Crystal	Symmetry	Case	Method	Remark	Bulk modulus [GPa]	measured
RhGa2	Fm-3m	lattice fixed to that of RhSn2	PBEsol	-	21	-
Pt3Ag2Cu2	C2/m	-	r2SCAN	-	179	-
NbAlN	P4/nmm	-	r2SCAN	doubtful: the cell is unstable against strain in DFT	192	-
zinc aluminate	Cmcm	-	SevenNet-l3i5+D3(BJ) (machine-learned potential)	-	202	ZnAl2O4 (normal spinel, Fd-3m): bulk modulus = 201.7 GPa (high-pressure powder X-ray diffraction)
VNi7	Fm-3m	-	PET-OMat-S (machine-learned potential)	-	202	-
BaSrZn2Si2	P-6m2	-	PET-OMAD-S (machine-learned potential)	-	49	-
Ca2ScAg4Ge3	P-4m2	lattice fixed to that of Ca2ScPd4Ge3	MACE-MPA-0 (machine-learned potential)	-	97	-
MoNb2AlC3	R3m	-	PET-OMat-S (machine-learned potential)	-	222	-
Mn5Zn	Cmmm	-	PBEsol	-	214	-
SrCd3Ga2	P6/mmm	-	PBEsol	-	50	-
CdHgZnS3	P3m1	-	MACE-MPA-0 (machine-learned potential)	-	53	-
NaHgSe	C2/m	-	PBEsol	-	14	-